{"formula": "In3PAsSb", "sg": "Imm2", "xc": "GGA-PBEsol", "crystallographic density D_x [g/cm^3]": 5.409, "mean nearest-neighbour distance [Å]": 2.640, "a-axis length [Å]": 4.363, "b-axis length [Å]": 4.364, "lattice parameter c [Å]": 18.45, "⟨d_NN⟩ (In site, 4-fold coordination) [Å]": 2.671}
{"formula": "NbTaO₅", "sg": "I4mm, No. 107", "case": "under an applied pressure of 8 GPa", "xc": "GGA-PBE", "effective mass of electrons [m0]": 0.39}
{"formula": "Al₂GaInP₄", "sg": "Pm, No. 6", "xc": "GW (G0W0@PBEsol)", "calculated minimum direct band gap [eV]": 2.184}
{"formula": "Pt₂S₂SeTe", "sg": "Cm, No. 8", "case": "-3% [010] uniaxial strain", "xc": "PBE+D3(BJ)", "DOS within ~0.4 eV of E_F [states/eV per atom]": 0.253, "elastic strain energy [meV per atom]": 7.300, "uniaxial stress σ (positive in tension) [GPa]": -3.848}
{"formula": "CaB₂PtO₆", "sg": "R3̄, No. 148", "xc": "GGA-PBE", "remark": "doubtful", "effective mass of electrons [m0]": 2.83}
{"formula": "AgGaSeTe", "sg": "P3m1", "case": "-0.8% uniaxial strain along [0001]", "xc": "GGA-PBEsol", "remark": "doubtful", "elastic strain energy [meV per atom]": 0.169}
{"formula": "PdPtSbSn", "sg": "P3m1", "xc": "GGA-PBEsol", "crystallographic density D_x [g/cm^3]": 11.20, "mean nearest-neighbour distance [Å]": 2.735, "a-axis length [Å]": 4.108, "lattice parameter c [Å]": 5.499, "⟨d_NN⟩ (Sn site, 6-fold coordination) [Å]": 2.743}
{"formula": "cubic K2SnBr6", "sg": "Fm-3m", "case": "+0.8% biaxial strain in the (001) plane", "xc": "GGA-PBEsol", "remark": "doubtful", "m_h* (harmonic average over directions) [m0]": 1.030}
{"formula": "AlBP2", "sg": "P-3m1", "xc": "optB86b-vdW", "calculated VBM–CBM gap [eV]": 0.00}
{"formula": "CaSrSn2O6", "sg": "P4/mmm", "case": "at 8 GPa", "xc": "rigid-ion Morse (force field)", "remark": "without LO-TO splitting", "ω_max(Γ) [cm-1]": 903}
{"formula": "Ni3Pd", "sg": "P63/mmc", "xc": "SCAN", "total magnetic moment per atom [μB per atom]": 0.73, "observed": "Ni0.75Pd0.25 (alloy, Fm-3m): saturation moment per atom 0.59 μB"}
{"formula": "zinc-blende aluminum monophosphide", "xc": "PET-OMat-S (machine-learned potential)", "V/N [Å³ per atom]": 20.9}